At the optB88-vdW level, Fr2MoAgCl6 (Fm-3m) shows a largest atomic spin magnetic moment of 2.509 μB.
At the HSE06+D3 level, monoclinic WMoSe4 (Cm) (at 4 GPa) shows a lowest zone-center optical phonon frequency (negative if imaginary) of 109.0 cm⁻¹.
According to TASK, orthorhombic SrMn2P2 (Fmmm) has an average DOS within approximately ±0.4 eV of the Fermi level of 0.584 states/eV per atom, a spin polarization around the Fermi energy of 8.19 % and a largest atomic spin magnetic moment of 3.033 μB.
At the DD-RSH-CAM level, anti-K2NiF4-type Ca4As2O shows a calculated minimum vertical band gap of 2.409 eV.
According to PBEsol, tetragonal Ta10CoRh (I4/mmm) has a volume of 16.7 Å³ per atom.
At the OFR2 level, rhombohedral NaMoCl6 (R-3) (+3% uniaxial strain along [0001]) shows a calculated bandgap energy of 0.00 eV.
Measurements on RuO2 (P42/mnm) find a volume of 10.46 Å³/atom (diffraction). According to SevenNet-l3i5 (machine-learned potential), rutile RuO2 has a volume of 10.8 Å³ per atom.
According to HSE12s, tetragonal Ti5Fe (P4/mmm) has a volume of 15.8 Å³ per atom.
At the HSE06 level, monoclinic MgCdZnS3 (Cm) shows a calculated bandgap energy of 3.11 eV.
At the r²SCAN level, Al3PAsSb (Cm) (+2.25% shear strain between [010] and [001]) shows a calculated bandgap energy of 0.97 eV.
According to r²SCAN, monoclinic La4N2S3 (C2/c) (-1.5% uniaxial strain along [010]) has a maximum distance from N to its first-shell neighbors of 2.382 Å and an average transverse strain of 0.580 %.
At the PBEsol level, normal spinel CuGa2O4 shows an average DOS within approximately ±0.4 eV of the Fermi level of 0.488 states/eV per atom, a spin polarization around the Fermi energy of -69.63 %, a maximum zone-centre phonon frequency ω_max of the modelled cell of 651.3 cm⁻¹ and a largest atomic spin magnetic moment of 0.617 μB.
According to r²SCAN, hexagonal W2N (P6_3/mmc) (-0.8% biaxial strain in the (0001) plane) has a strain component in the direction normal to (0001) of 0.478 %.
According to BEEF-vdW, tetragonal Pt4Pd6LiAg (I4/mmm) has a volume of 15.8 Å³ per atom.
At the HSE06 level, tetragonal MoNi6Zn (P4/mmm) shows a volume of 11.2 Å³ per atom.
According to PBEsol, W2GaSi3 (P4mm) has a bulk modulus B0 of 215 GPa.
At the r²SCAN level, tetragonal EuAgTeF (P4/nmm) (on the lattice of EuAgSeF) shows a lowest zone-center optical phonon frequency (negative if imaginary) of 64.15 cm⁻¹.
At the r²SCAN level, Cd2SnSiP4 (I-4) (+1.2% biaxial strain in the (110) plane) shows a c-axis lattice parameter of 11.19 Å, a volumetric mass density of 4.343 g/cm³, an average nearest-neighbor distance of 2.378 Å, a shortest Sn–neighbor distance in the first coordination shell of 2.527 Å, a maximum distance from Sn to its first-shell neighbors of 2.537 Å and a strain component in the direction normal to (110) of -0.837 %.
At the PBEsol level, trigonal CaPtWO6 (P312) shows a bulk modulus B0 of 106 GPa.
According to HSE06, ε-W2C has a volume of 12.3 Å³ per atom.
According to PBEsol, NaTlInNbTe4 (I222) (remark: doubtful) has a direction-averaged optical dielectric constant of 13.03 and a direction-averaged n(0) of 3.609.
According to PBEsol, trigonal PNO (P3_2) (remark: without LO-TO splitting) has a highest-frequency Γ mode without LO–TO splitting of 1307 cm⁻¹.
According to HSE06, tetragonal LaNiBi2 (P4/nmm) has an average DOS within approximately ±0.2 eV of the Fermi level of 0.464 states/eV per atom.
According to HSE12s, hexagonal LaAg2Al3 (P6/mmm) has an average DOS within approximately ±0.2 eV of the Fermi level of 0.262 states/eV per atom.